Crystal, Space group, Functional, Enthalpy of formation [eV atom⁻¹], lab value
OsAl, "Pm-3m, cubic", r2SCAN meta-GGA, -0.48, "formation enthalpy = -77 kJ/mol, or -0.399 eV/atom (powder, direct synthesis calorimetry)"